Simulation summary

Crystal, Space group, System, Theory, Remark, Computed band gap [eV], measured
AgCu3O2, "P2, No. 3", in the InCu3O2 lattice, HSE06, -, 1.56, -
CdZrF6, "Fm-3m, No. 225", -, r2SCAN, -, 6.84, -
Ba4SbSe2Br, "I4/mmm, No. 139", -, LDA, -, 0.50, -
ordered Sc0.25Ga0.5Al0.25N, "Amm2, No. 38", "+1.5% [100] uniaxial strain, lateral dimensions fixed", DD-RSH-CAM, -, 3.85, -
Cu3PS4, "I-42m, No. 121", -, evGW0@r2SCAN, -, 1.84, -
luzonite-type In0.25Ga0.75N, -, "ε_[110] = +1%, uniaxial", HSE06, -, 2.09, "In0.25Ga0.75N (alloy, wurtzite, P63mc): band gap 2.71 eV (film, spectroscopic ellipsometry)"
ordered In0.75Al0.25As0.5Sb0.5, "Cmm2, No. 35", "ε_[010] = +0.5%, uniaxial", PBEsol, -, 0.00, -
TiZnGa, "P-6m2, No. 187", -, HSEsol, -, 0.00, -
Ag3NbSeTe3, R3m, on the lattice of K3NbSeTe3, HSE06, -, 1.64, -
Mg2CdSc6In3, C2/m, +1.2% biaxial strain in the (100) plane, HISS, -, 0.00, -
Si2Se2SO, "C2, No. 5", -, DD-r2SCANH, -, 4.35, -
ordered Mg0.25Zn0.75WO4, "P2, No. 3", -, CAM-B3LYP, -, 7.60, -
InSe, C2/m, -, HSE06+D3(BJ), -, 1.30, InSe (phase not stated): band gap 1.2 eV (approximate)
Hf3C2N, "P-3m1, No. 164", -, MS-B86bl, -, 0.00, -
ordered AuAlSTe0.5Se0.5, "P1, No. 1", -, PBEsol, -, 1.34, -
Sr2PtH4, I4/mmm, -, N12-SX, -, 1.22, -
In4AuAs5, "Imm2, No. 44", -, BEEF-vdW, -, 0.00, -
ramsdellite TiO2, "Pnma, No. 62", -, PBEsol, -, 2.57, TiO2 (phase not stated): band gap 3.2 eV (pure)
Ba3BN3, "P4/mmm, No. 123", -, TASK, -, 1.64, -
Sc3N, "P63/mcm, No. 193", -, HSE06, -, 0.00, -
ordered In0.5Ga0.5Sb0.5As0.5, "P4/nmm, No. 129", -, GAM, -, 0.00, -
V2TaWGe8, "P-1, No. 2", -, HSE12, -, 0.00, -
CaRu2P2, I4/mmm, on the lattice of YbRu2P2, HISS, -, 0.00, -
CdSe, "P42/mnm, No. 136", in the CdS lattice, HSE06, -, 2.00, unstrained CdSe (hexagonal (α)): band gap 1.7 eV (direct)
SnPb3C2Ge2, "Pmm2, No. 25", "(001) biaxial strain, ε∥ = +1.6%, ε⊥ = 0", rMS-RPBEl, -, 0.00, -
ordered AuInSe0.5S1.5, "Cm, No. 8", -, SCAN, -, 2.21, -
Ca2O2Br2Cl, "Cm, No. 8", -, r2SCAN+rVV10, -, 0.00, -
InN, "F-43m, No. 216", 7.5 GPa, r2SCANh, -, 0.64, "InN (zincblende, F-43m) at ambient pressure: band gap 0.61 eV (direct)"
ordered Hf0.5Ti0.5Mn2, "F-43m, No. 216", -, AM05, -, 0.00, -
VRh7, "Fm-3m, No. 225", -, PBEsol, -, 0.00, -
VZn2, "P6/mmm, No. 191", -, HSE06, not the ground state; doubtful, 0.00, -
BiF3, "Cmcm, No. 63", -, HSE06+D3, -, 6.40, -